At the DFT (r2SCAN) level, Fe12 Sc1 [I4/mmm] shows a volume per atom of 13 Å3/atom.

At the DFT (r2SCAN) level, Ag1 Sc3 Zn8 [R3m] shows a volume per atom of 16 Å3/atom.

At the DFT (r2SCAN) level, Al3 Fe1 Ge2 Ti3 [P-62m] shows a volume per atom of 15 Å3/atom.

According to r²SCAN+U, Cs4Np3Si4O17 [C2/m] has a volume per atom of 18 Å3/atom.

At the DFT (r2SCAN) level, Ca3 Sr8 [C2/m] shows a volume per atom of 53 Å3/atom.

At the DFT (r2SCAN) level, Ge3 Ni4 Pt1 Y2 [P-4m2] shows a volume per atom of 16 Å3/atom.

According to r²SCAN+rVV10, Cs1 Eu1 Hg1 Se3 [Cmcm] has a volume per atom of 32 Å3/atom.

At the DFT (r2SCAN) level, Au1 Ga4 Pt1 Sc2 [Amm2] shows a volume per atom of 17 Å3/atom.

According to DFT (r2SCAN), Ba1 Ni2 P2 [Fddd] has a volume per atom of 18 Å3/atom.

At the DFT (r2SCAN) level, B1 La2 Mg1 Pt6 [R-3m] shows a volume per atom of 19 Å3/atom.

According to DFT (r2SCAN), B2 Ir3 [Fdd2] has a volume per atom of 12 Å3/atom.

At the DFT (r2SCAN) level, W1 Zr5 [Cm] shows a volume per atom of 22 Å3/atom.

According to DFT (r2SCAN), MgRu2Ga2 [P4/mbm] has a volume per atom of 15 Å3/atom.

According to DFT (r2SCAN), Bi2 Mg1 Pd2 Ti1 [I-42d] has a volume per atom of 22 Å3/atom.

At the DFT (r2SCAN) level, Ba2MgAu3Ga4 [P-4m2] shows a volume per atom of 23 Å3/atom.

According to r²SCAN+rVV10, RbNa2LiI4 [Cmcm] has a volume per atom of 36 Å3/atom.

According to DFT (r2SCAN), BaCuF5 [C2/m] has a volume per atom of 14 Å3/atom.

At the DFT (r2SCAN) level, Sr2PdAuN [P4/mmm] shows a volume per atom of 22 Å3/atom.

At the DFT (r2SCAN) level, Ag2 F6 Ru1 [P4_2/mnm] shows a volume per atom of 16 Å3/atom.

According to r²SCAN+rVV10, C4H8Cl4NOP [P2_1/c] has a volume per atom of 12 Å3/atom. Experimentally, it has a volume of 13.04 Å³/atom (298 K, diffraction).

According to DFT (r2SCAN), K4 O5 U1 [P-1] has a volume per atom of 18 Å3/atom.

At the DFT (r2SCAN) level, Al2 Fe4 Y3 [P-1] shows a volume per atom of 18 Å3/atom.

According to DFT (r2SCAN), In3 Ru1 Sc1 [Pm-3m] has a volume per atom of 20 Å3/atom.

According to DFT (r2SCAN), Ce1 Mn1 Si1 [P4/nmm] has a volume per atom of 21 Å3/atom.